First-principles data

When AlGa2In3Sb6 (space group C222, no. 21) is calculated with GW (G0W0 from r2SCAN), the calculated band gap is 0.63 eV.

In the lab, CaO (Fm-3m) shows a band gap of 6.9 eV (direct, from optical data). When quicklime (space group P63/mmc, no. 194) is calculated with LDA, the calculated band gap is 3.05 eV.

When In3N7Sc4 (space group R3m, no. 160) (-4.5% [0001] uniaxial strain) is calculated with DD-r2SCANH, the calculated band gap is 2.00 eV.

Measurements on unstrained CCuNS (P63mc) find a band gap of 3.6 eV. We ran HSE06 on β-CCuNS (space group P63mc, no. 186) ((10-10) in-plane biaxial strain of -0.5%) and found that its calculated band gap is 3.24 eV.

When BaMgAg2V2O8 (space group P-3) is calculated with B1WC, the calculated band gap is 4.23 eV.

We ran HSEsol on Hg4S3Se2Zn (space group R3m, no. 160) and found that its calculated band gap is 0.25 eV.

We ran HSEsol on K2SSbScTe3 (space group Pm, no. 6) (-2.4% [001] uniaxial strain) and found that its calculated band gap is 1.87 eV.

When Ga4MgP4S (space group R3m, no. 160) is calculated with r2SCAN+D3(BJ)-ATM, the calculated band gap is 1.64 eV.

We ran GGA-PBEsol on La4N2S3 (space group C2/c) (-1.5% uniaxial strain along [010]) and found that its calculated band gap is 1.62 eV.

We ran TASK on wolframite-type scandium tantalate (-1% [100] uniaxial strain) and found that its calculated band gap is 5.23 eV.

We ran r2SCAN+D3(BJ)-ATM on Ti3ZnN (space group P63/mmc) and found that its calculated band gap is 0.00 eV.

When unstrained In (I4/mmm) is measured, the band gap is 0 eV (a metal, no gap). When face-centered tetragonal indium (-0.8% [110] uniaxial strain) is calculated with GGA-PBEsol, the calculated band gap is 0.00 eV.